DFT (LDA) gives cubic CABB a V/N of 33.6 Å3/atom.

DFT-HSE06 predicts that Cd4S3Se (#25) has a V/N of 26.3 Å3/atom.

MACE-MPA-0+D3(BJ) (machine-learned potential) predicts that Ga3BP4 (#115) (+0.75% biaxial strain in the (001) plane) has a V/N of 17.8 Å3/atom.

DFT-HSE06 gives Cu2CdSiS2Te2 (Fmm2) a V/N of 23.6 Å3/atom.

SevenNet-0 (machine-learned potential) gives ScGa2AsS3 (#8) a V/N of 25.0 Å3/atom.

r²SCAN+SOC predicts that AlCdBa (#139) has a V/N of 31.4 Å3/atom.

DFT-PBEsol gives CsK2I2Br (#71) a V/N of 44.2 Å3/atom.

Measurements on YKS2 (R-3m) find a volume of 25.54 Å³/atom (293 K, diffraction). DFT-r2SCAN gives YKS2 (#166) a V/N of 25.9 Å3/atom.

DFT-PBEsol predicts that PdZr2N (#194) has a V/N of 15.3 Å3/atom.

DFT-PBEsol gives InNb5 (#189) a V/N of 18.3 Å3/atom.

DFT-PBEsol predicts that NaZrRhSn (F-43m) has a V/N of 17.7 Å3/atom.

SCAN+rVV10 predicts that RuRbKSe2Cl4 (#119) has a V/N of 25.5 Å3/atom.